Calculated properties

Q: What does r2SCAN give for Ba2Zn2OSe2F2 (space group I4/mmm, tetragonal)?
A: The static εr is 23.7.

Q: What does PBEsol give for Ba2Mg2SeS3 (space group Pmm2) (-1% uniaxial strain along [001])?
A: The static εr is 14.2.

Task: estimate the PBEsol result for CaPdP2O6 (space group R3) (remark: doubtful).
Answer: static εr 6.3

Q: What does r²SCAN+D3(BJ)-ATM give for Ruddlesden-Popper strontium orthotitanate (space group I4/mmm, tetragonal) (+1.2% shear, axes [110] and [001])?
A: The static εr is 53.3.
In experiments on unstrained Sr2TiO4 (Ruddlesden-Popper n=1, I4/mmm), the static permittivity is 37.4 (ceramic, 300 K, dielectric measurement).

Q: What does SOGGA give for ordered Sc0.25Ga0.25Al0.5N (space group R3m, rhombohedral)?
A: The static εr is 10.5.

Task: estimate the PBEsol result for MgIn2SeS3 (space group P1, triclinic) (+1.2% uniaxial strain parallel to [100]).
Answer: static εr 9.1

Q: What does PBEsol give for Al2Te3 (space group Cc) (at 1 GPa)?
A: The static εr is 11.7.

Q: What does r2SCAN give for NaLa2C3O9F (space group P-6m2)?
A: The static εr is 9.9.

Q: What does r2SCAN give for Ti2Ge5C7 (space group R3m, rhombohedral) (+2.4% isotropic strain within the (0001) plane)?
A: The static εr is 15.3.

Q: What does PBEsol give for LiVTe2 (space group P6_3/mmc, hexagonal) (remark: doubtful)?
A: The static εr is 24.8.

Q: What does PBEsol give for beta-germanium(IV) nitride (space group P6_3/m, hexagonal) ((10-10) in-plane biaxial strain of -3%, no out-of-plane cell relaxation)?
A: The static εr is 10.7.
Measurements on Ge3N4 (phase not stated) find a static permittivity of 6.5 (film).

Task: estimate the PBEsol result for K2SiCl6 (space group Fm-3m, cubic).
Answer: static εr 7.5